Simulation summary

crystal & space group & system & functional & remark & result & measured \\
\hline
La2Pd4Zn3In & P-4m2 & neutral La-on-Pd antisite (site 2 of 3), 30-atom cell & r2SCAN & - & D(E) averaged from about 0.4 eV below to about 0.4 eV above E$_F$ 0.618 states/eV per atom & - \\
rhombohedral potassium niobate & - & $\mathrm{Ta_{K}}$, 1 of 7 replaced & r²SCAN50 & doubtful: the moment doesn't fit the electron count, so bands are partly filled on this k-mesh & computed largest gap near E$_F$ 1.983 eV; computed highest occupied to lowest unoccupied eigenvalue gap 0.000 eV; M$_{tot}$ per cell 1.5 μB; maximum local spin moment 0.447 μB & - \\
Al$_5$Mn$_2$Sc(100) & No. 139 & 3.9 Å thin film & PBEsol & doubtful & D(E) averaged from about 0.2 eV below to about 0.2 eV above E$_F$ 0.859 states/eV per atom & - \\
silicon monosulfide & No. 36 & - & LDA & - & D(E) averaged from about 0.4 eV below to about 0.4 eV above E$_F$ 0.056 states/eV per atom & - \\
RhNb & - & (001)-oriented slab, roughly 11 Å in thickness, outermost Nb sites occupied by Ta & HISS & - & D(E) averaged from about 0.2 eV below to about 0.2 eV above E$_F$ 0.488 states/eV per atom & - \\
PdIrLaAs$_2$ & No. 129 & $\mathrm{Sr_{La}}$, 1 of 8 replaced & BEEF-vdW & - & ΔE$_{sub}$ 1.07 eV & - \\
InCuAu$_2$(100) & No. 139 & 4.2 Å thin film & r2SCAN & - & average distance from each atom to its closest neighbor 2.695 Å; distance between the top and bottom atomic planes of the slab 3.152 Å; minimum distance between any two atoms 2.628 Å & - \\
Sn$_2$ZnHf$_6$(10$\bar{1}$0) & No. 189 & 19.8 Å thin film & MS1 & - & D(E) averaged from about 0.2 eV below to about 0.2 eV above E$_F$ 0.936 states/eV per atom & - \\
Ga2AlP3 & C2 & (100) surface, 5.8 Å film & r2SCAN & - & ionization potential (IP) 5.71 eV & - \\
Al$_4$CuTi & No. 139 & $\mathrm{Fe_{Cu}}$, 1 of 4 replaced & v2-sregTM & - & D(E) averaged from about 0.4 eV below to about 0.4 eV above E$_F$ 0.759 states/eV per atom; degree of spin polarisation around E$_F$ 0.16 %; M$_{tot}$ per cell 1.244 μB; maximum local spin moment 1.489 μB & - \\
IrCeSb(010) & No. 62 & 6.8 Å thin film & MS-B86bl & doubtful: the gap is so narrow that the bands may be crossed or inverted & computed lowest direct bandgap 0.056 eV & - \\
Gd2Sn2O7 & Fd-3m & - & r2SCAN & - & maximum local spin moment 6.751 μB & ordered moment = 6 μB (pyrochlore, for Gd, 0.1 K, powder neutron diffraction) \\
ScYAs(100) & No. 129 & 8.1 Å thin film & LDA & doubtful: it includes the strain energy of another functional's geometry & specific surface energy 1.45 J/m2 & - \\
Heusler InAg$_2$Dy & - & - & PBEsol+D3(BJ)+U & doubtful: the cells may be in different spin or electronic states, so their differences needn't come from the stated change & net magnetic moment μ 1.23 Bohr magnetons per atom & - \\
Bi$_2$Te$_2$Se(010) & No. 11 & 8.7 Å thin film & HSE06 & doubtful: the cells may differ in a second way, such as a distortion that only some of them made, so their differences needn't come from the stated change & specific surface energy 0.16 J/m2 & - \\
yttrium oxide & No. 167 & - & HSEsol & - & average volume per atom 14.1 A^3/atom & Y2O3 (Ia-3): volume = 14.89 Å³/atom (diffraction) \\
Ga$_5$IrZr$_3$ & No. 189 & - & PBEsol & - & c$_{33}$ 228.6 GPa; c$_{44}$ 108.2 GPa; Poisson's ratio from the Hill-averaged bulk and shear moduli 0.271; polycrystalline longitudinal elastic wave velocity v$_l$ 5.228 km/s; transverse sound velocity v$_t$ of the polycrystalline aggregate 2.929 km/s; Debye temperature (elastic) 377.6 K & - \\
NiTi$_3$Zr$_3$Sb$_2$ & No. 157 & $\mathrm{Sb_{Ti}}^{0}$, simulation box of 27 atoms & HSEsol & - & D(E) averaged from about 0.4 eV below to about 0.4 eV above E$_F$ 0.577 states/eV per atom & - \\
Bi2FeAlO6 & R-3 & Co substituting for Fe, 1 in 4 & r2SCAN & not the ground state & M$_{tot}$ per cell 19 μB; maximum local spin moment 4.065 μB & - \\
Ni3P & Cmcm & (001) surface, 16.4 Å film & PBEsol & - & specific surface energy 2.26 J/m2 & - \\
Zn$_2$Co$_3$Nb$_2$(0001) & No. 166 & 6.3 Å thin film & r2SCAN & - & D(E) averaged from about 0.2 eV below to about 0.2 eV above E$_F$ 0.625 states/eV per atom; degree of spin polarisation around E$_F$ 0.45 %; maximum local spin moment 1.304 μB & - \\
AlGa$_4$Pt$_3$La$_2$ & No. 115 & - & optPBE-vdW & - & D(E) averaged from about 0.4 eV below to about 0.4 eV above E$_F$ 0.581 states/eV per atom & - \\
AlZn$_3$La$_2$Ge$_4$ & No. 21 & - & PBEsol & - & D(E) averaged from about 0.4 eV below to about 0.4 eV above E$_F$ 0.420 states/eV per atom & - \\
SiSn & Pmna & (100) surface, 6.3 Å film, hydrogen-capped & r²SCAN+rVV10 & - & ionization potential (IP) 4.83 eV & - \\